| formula | symmetry | case | method | remark | volume per atom [Å³/atom] | lab value |
|---|---|---|---|---|---|---|
| Ta₂W₂MoN₅ | P3m1 | under uniaxial strain of +1.6% in the [0001] direction | PBEsol | - | 10 | - |
| B3 beryllium selenide | - | - | PBEsol | - | 17 | - |
| Ti4Ni4In2BiSb | I-4 | - | vdW-DF3-opt2 | - | 17 | - |
| ScCuAl₂ | C2/m | - | HSE06 | - | 16 | - |
| wurtzite boron monophosphide | - | under uniaxial strain of -0.8% in the [11-20] direction | PBEsol | - | 11 | unstrained BP (F-43m): volume 11.77 Å³/atom (diffraction) |
| Ti3TaNi2 | Fmm2 | - | EAM (force field) | - | 15 | - |
| Mg₂AuRh | P4/mmm | - | mBEEF | - | 16 | - |
| Sc₃PtZn₂ | P-3m1 | - | HSE06 | - | 18 | - |
| YZrZnCd | I4/mmm | - | r2SCAN | - | 22 | - |
| BeTe | P-3m1 | - | r²SCAN+D3(BJ) | - | 23 | - |
| YNi2Ge | R-3m | - | r²SCAN-L | - | 17 | - |
| KIrS₂ | P-3m1 | - | AM05 | - | 20 | - |
| YLuNb2O8 | Cm | - | r²SCAN+D3(BJ)-ATM | - | 15 | - |
| HgZn4SSe4 | R3m | - | Stillinger-Weber (force field) | - | 23 | - |
| Nb₂C (niobium hemicarbide) | P-3m1 | - | r2SCAN | - | 14 | - |
| In | Cmcm | - | SevenNet-0 (machine-learned potential) | doubtful: it relaxed to a cell whose proportions differ from the given one's by over 8% | 28 | In (I4/mmm): volume 26.02 Å³/atom (diffraction) |